DFT results

SCAN predicts that the lithium calcium antimonide Li4CaSb2 (R-3m, no. 166) has a calculated widest gap near the Fermi level of 1.060 eV and a calculated gap between filled and empty levels of 1.060 eV.
Measurements on undoped PtS (P42/mmc) find an optical gap of 0.8 eV (300 K, direct). LAK gives Bi substituting for Pt (site 1 of 3) in PtS (P42/m) (6.25% Bi) a calculated widest gap near the Fermi level of 0.296 eV and a calculated gap between filled and empty levels of 0.000 eV.
When undoped B (phase not stated) is measured, the band gap is 1.5 eV (approximate). HSE06 predicts that S substituting for B (7-fold site) in alpha-B (R-3m) (1 in 48) has a calculated widest gap near the Fermi level of 1.629 eV and a calculated gap between filled and empty levels of 0.000 eV.
Experimentally, undoped As2Te3 (C2/m) has a band gap of 1.0 eV (298 K). LDA predicts that beryllium incorporated on the arsenic sublattice (Be_{As}) (6-fold site) in monoclinic As2Te3 (8.33% Be-doped) has a calculated widest gap near the Fermi level of 0.364 eV and a calculated gap between filled and empty levels of 0.000 eV.
r2SCAN+rVV10 gives the calcium nickel fluoride CaNiF6 (R-3, no. 148) a calculated widest gap near the Fermi level of 2.357 eV and a calculated gap between filled and empty levels of 2.357 eV.
r2SCAN0 gives the neutral hydrogen interstitial (H_{i}) in nordenskiöldine (CaB2SnO6) (40-atom supercell) a calculated widest gap near the Fermi level of 3.141 eV, a calculated gap between filled and empty levels of 2.714 eV, a net spin moment of the cell of 1 μB and a largest spin moment on one atom of 0.437 μB.
r²SCAN gives Ba substituting for La in SrLa2S2F4 (I4/mmm) (1 in 10) (remark: doubtful: the moment doesn't fit the electron count, so bands are partly filled on this k-mesh) a calculated widest gap near the Fermi level of 2.338 eV and a calculated gap between filled and empty levels of 0.000 eV.
In experiments on undoped BaNb2O6 (C2221), the band gap is 3.84 eV (powder, diffuse reflectance). HSE06 gives Pb substituting for Nb in BaNb2O6 (Pbam) (12.5% Pb) (remark: doubtful: a missing or small moment may come from starting with too little spin, or none) a calculated widest gap near the Fermi level of 3.958 eV and a calculated gap between filled and empty levels of 0.000 eV.
Experiment gives undoped Zn2TiO4 (cubic inverse spinel, Fd-3m) an optical gap of 3.56 eV (direct Tauc plot, phase assigned within multiphase powder, diffuse reflectance Tauc plot). HSE06 predicts that neutral titanium on the zinc site (Ti_{Zn}) in zinc titanium oxide Zn2TiO4 (Fd-3m, no. 227) (28-atom supercell) has a calculated widest gap near the Fermi level of 2.852 eV, a calculated gap between filled and empty levels of 0.000 eV, a net spin moment of the cell of 2 μB and a largest spin moment on one atom of 0.974 μB.
r2SCANh predicts that S substituting for O (site 3 of 4) in γ-Y2Si2O7 (P21/c) (3.57% S) (remark: doubtful: the cell isn't fully relaxed) has a calculated widest gap near the Fermi level of 5.968 eV and a calculated gap between filled and empty levels of 5.968 eV.
HSE06 predicts that selenium incorporated on the magnesium sublattice (Se_{Mg}) (6-fold site) in magnesium niobium oxide Mg3Nb6O11 (P-3m1, no. 164) (site fraction 1/6) (remark: doubtful: a hybrid seldom loses a moment, so this one has probably kept a false state from its start) has a calculated widest gap near the Fermi level of 1.262 eV, a calculated gap between filled and empty levels of 0.000 eV, a net spin moment of the cell of 0.000 μB and a largest spin moment on one atom of 0.000 μB.
Experimentally, undoped ZrSiO4 (I41/amd) has a band gap of 7.1 eV (estimate from synchrotron-excited luminescence spectra). DD-RSH-CAM predicts that iron incorporated on the silicon sublattice (Fe_{Si}) in reidite (ZrSiO4) (I41/a, no. 88) (site fraction 1/8) (remark: doubtful) has a calculated widest gap near the Fermi level of 3.942 eV.
LDA gives cadmium incorporated on the indium sublattice (Cd_{In}) in silver indium aluminum telluride Ag2InAlTe4 (I-4, no. 82) (site fraction 1/5) a calculated widest gap near the Fermi level of 0.513 eV and a calculated gap between filled and empty levels of 0.000 eV.
Experimentally, undoped Ca2Nb2O7 (phase not stated) has a band gap of 4.3 eV (powder). HSE06 predicts that Fe substituting for Nb in Ca2Nb2O7 (Fd-3m) (1 in 8) (remark: doubtful) has a calculated widest gap near the Fermi level of 0.649 eV.
HSE06 predicts that the sodium titanium oxide Na4TiO4 (P-1, no. 2) has a calculated widest gap near the Fermi level of 4.952 eV and a calculated gap between filled and empty levels of 4.952 eV.
r2SCAN+rVV10 gives a neutral zinc interstitial (Zn_{i}) in Zn3S2Se (P63mc, no. 186) (48-atom supercell) a calculated widest gap near the Fermi level of 0.712 eV and a calculated gap between filled and empty levels of 0.413 eV.
As measured, undoped BeO (P63mc) has a band gap of 10.6 eV. PBEsol+SOC predicts that iron incorporated on the beryllium sublattice (Fe_{Be}) in beryllium oxide BeO (P42/mnm, no. 136) (site fraction 1/16) has a calculated widest gap near the Fermi level of 1.360 eV and a calculated gap between filled and empty levels of 0.295 eV.
HSE06 predicts that the lead tin telluride Pb3SnTe4 (Cmmm, no. 65) has a calculated widest gap near the Fermi level of 0.733 eV and a calculated gap between filled and empty levels of 0.733 eV.
HSE06 gives K2NaIrCl6 (I4/m) a calculated widest gap near the Fermi level of 3.285 eV and a calculated gap between filled and empty levels of 3.285 eV.
HSE06 gives Mn2VPO7 (Cm, no. 8) a calculated widest gap near the Fermi level of 2.997 eV, a calculated gap between filled and empty levels of 2.997 eV and a largest spin moment on one atom of 4.383 μB.
r²SCAN gives selenium incorporated on the tellurium sublattice (Se_{Te}) in Sr2PdTeO6 (C2/m, no. 12) (16.7% Se-doped) a calculated widest gap near the Fermi level of 1.617 eV and a calculated gap between filled and empty levels of 1.617 eV.
HSE06 gives InGa5P3Sb3 (P1, no. 1) a calculated widest gap near the Fermi level of 0.359 eV and a calculated gap between filled and empty levels of 0.359 eV.
HSE06 predicts that Ga8As5Sb3 (P-4, no. 81) has a calculated widest gap near the Fermi level of 0.940 eV and a calculated gap between filled and empty levels of 0.940 eV.
TASK gives gold incorporated on the palladium sublattice (Au_{Pd}) in titanium palladium aluminum antimonide Ti2Pd2AlSb (I-42d, no. 122) (site fraction 1/8) a calculated widest gap near the Fermi level of 0.788 eV and a calculated gap between filled and empty levels of 0.000 eV.